DFT results

| compound | space group | system | theory | remark | result | measured |
|---|---|---|---|---|---|---|
| RbBaTa2Nb3O9 | P4mm | (001) surface | r²SCAN | on the TaO2 side of (001), next to Ta | r2SCAN activation energy for H₂ dissociation from the gas phase 0.5 eV; kinetic barrier to dissociation of surface-bound H₂ with the r2SCAN meta-GGA 0.73 eV; r2SCAN TS energy for H₂ dissociation relative to the gas-phase molecule and clean surface 0.50 eV; adsorption energy ΔE_ads of H₂ dissociated into neighboring fragments, calculated with r2SCAN 0.23 eV | - |
| K3Mg3SbAs2 | Cmme | - | HSE | - | calculated bandgap 1.91 eV | - |
| intermetallic Mg₂Pd₂In | P4/mbm | - | r²SCAN | - | shear modulus G 27 GPa; modulus of elasticity in tension 72 GPa | - |
| HfTiW2C4 | P-3m1 | - | r²SCAN | - | mass density 12.52 g/cc; energy of cohesion 7.77 eV atom⁻¹; density of states at the Fermi level 0.05 per eV per atom | - |
| rocksaline MgWN₂ | - | (0001) facet | r2SCAN+rVV10 | may be polar | γ_surf 4.00 J m⁻² | - |
| Gd₄Cr₄SiO₂₀ | C2/m | - | r²SCAN | - | bulk modulus B_0 92 GPa | - |
| CsBa2Pu2O6F | Cmcm | - | r2SCAN+rVV10 | the magnetic order is undecided | net magnetic moment μ 0.67 μB/atom | - |
| MgGeO3 | C2/m | - | HSE | - | calculated bandgap 4.81 eV | MgGeO3 (Pbca): optical gap = 5.68 eV (polycrystal, 295 K, diffuse reflectance) |
| Sc₃Ti₃C₄ (scandium titanium carbide) | P3̄m1 | - | r²SCAN | - | volume per atom 13.8 Å³/atom | - |
| wadsleyite (Mg₂SiO₄) | - | - | DD-r2SCANH | - | calculated bandgap 8.82 eV | Mg2SiO4 (forsterite, Pnma): band gap = 7.8 eV |
| Ac3Si6N11 | P4bm | B on Si's site | the study of a defect (r2SCAN, against HSE06's band edges, with one trapped carrier's self-interaction removed) | - | defect formation energy at mid-gap under the most favorable growth conditions 1.09 eV | - |
| Li₃Mg₂NbO₆ (lithium magnesium niobium oxide) | Fddd | - | HSE | - | formation energy from the elements -2.58 eV atom⁻¹ | - |
| LuBi(BO₃)₂ | R3̄ | - | r²SCAN | - | mass density 6.85 g/cc; energy above the lowest-energy combination of other phases 8 meV/atom; energy of cohesion 6.21 eV atom⁻¹ | - |
| NiHf(BO₃)₂ | R3̄ | - | r2SCAN+U | - | lowest optical phonon frequency ω_opt(Γ) 160 cm-1 | - |
| Y₂Zr₃Ta₂C₆ (yttrium zirconium tantalum carbide) | R3̄m | - | r²SCAN | - | net magnetic moment μ 0.00 μB/atom | - |
| NiPdP4 | P21/c | - | r2SCAN+rVV10 | - | shear modulus G 107 GPa; modulus of elasticity in tension 261 GPa | - |